{"formula": "InGa2Se4", "sg": "No. 111", "case": "under biaxial strain of +2.4% in the (100) plane", "xc": "hybrid DFT (HSE06)", "theoretical electronic band gap [eV]": 0.0}
{"formula": "Cu8Sn3", "sg": "C2/m", "xc": "DFT-PBEsol", "N(E) within ~0.4 eV of EF [states/eV per atom]": 0.303, "Hill shear modulus [GPa]": 25.86, "VRH Young's modulus [GPa]": 72.41, "Voigt-Reuss-Hill Poisson ratio ν_VRH": 0.400, "longitudinal wave velocity of the polycrystalline aggregate [km s⁻¹]": 4.109, "speed of sound (shear waves, polycrystal) [km s⁻¹]": 1.678}
{"formula": "Y4Pt3Ga", "sg": "No. 25", "case": "under biaxial strain of -2% in the (001) plane", "xc": "HISS+SOC", "N(E) within ~0.2 eV of EF [states/eV per atom]": 0.572, "strain-induced change in total energy [meV/atom]": 7.615, "avg. in-plane stress (+ = tension) [GPa]": -2.641}
{"formula": "HfNi2Zn", "sg": "No. 123", "xc": "rVV10", "remark": "without LO-TO splitting", "highest Γ-point phonon frequency [1/cm]": 205}
{"formula": "Au8Zn2Al", "sg": "No. 12", "case": "under biaxial strain of -3% in the (100) plane", "xc": "r²SCAN+SOC", "theoretical electronic band gap [eV]": 0.0}
{"formula": "Pd2Pt2Al", "sg": "No. 139", "xc": "DFT (r2SCAN)", "formation enthalpy [eV atom⁻¹]": -0.5}
{"formula": "3R-CuScO2", "measured": "volume = 12.75 Å³/atom (diffraction)", "xc": "hybrid DFT (HSE06)", "mean atomic volume [Å³/atom]": 13}
{"formula": "CoCuAl2", "sg": "No. 123", "case": "lattice fixed to that of RuCuAl2", "xc": "DFT-PBEsol", "⟨dNN⟩ [Å]": 2.553, "mean Co-site bond distance (CN = 14) [Å]": 2.719}
{"formula": "MnAl2Si", "sg": "No. 194", "xc": "MACE-MPA-0 (machine-learned potential)", "lowest Γ-point phonon frequency excluding acoustic modes (imaginary reported as negative) [1/cm]": 140.9}
{"formula": "YScIn2N4", "sg": "I-4m2", "xc": "DFT-PBEsol", "remark": "doubtful", "mh* (harmonic average over directions) [m_0]": 0.798}
{"formula": "CoGaB2O6", "sg": "R-3", "case": "spins ferromagnetic", "xc": "DFT-PBEsol", "highest spin moment of any atom [μB]": 2.940}
{"formula": "CrBiS4", "case": "2D slab", "xc": "hybrid DFT (HSE06)", "theoretical electronic band gap [eV]": 0.0}
{"formula": "Ag2CuSn2", "sg": "No. 139", "xc": "hybrid DFT (HSE06)", "mean atomic volume [Å³/atom]": 20}
{"formula": "ZrIr7", "sg": "Fm-3m", "case": "-2% uniaxial strain along [110]", "xc": "DFT (r2SCAN)", "density [g/cm^3]": 20.27, "⟨dNN⟩ [Å]": 2.705, "smallest first-neighbour distance of zirconium [Å]": 2.705, "longest Zr–neighbour distance in the first coordination sphere [Å]": 2.765, "average transverse strain [%]": 0.480}
{"formula": "BF2", "sg": "No. 14", "case": "at p = 2 GPa", "xc": "HSE06+D3", "longest B–neighbour distance in the first coordination sphere [Å]": 1.328, "volume strain εV [%]": -13.00}
{"formula": "ordered Ta3Ga0.5Al0.5", "sg": "No. 187", "case": "lattice fixed to that of Zr6GaAl", "xc": "DFT (r2SCAN)", "⟨dNN⟩ [Å]": 2.950, "mean Ta-site bond distance (CN = 12) [Å]": 3.080}